Simulation summary

crystal  system  theory  result  experiment
monoclinic Ba₂BiTaO₆  -  optB88-vdW  theoretical electronic band gap 2.56 eV  Ba2BiTaO6 (R-3): band gap 3.2 eV (film, 40 nm, optical absorption)
ε-InSe  uniaxial strain ε = +0.8% along [0001]  r²SCAN+D3(BJ)  cell volume per atom 29.7 A^3/atom  -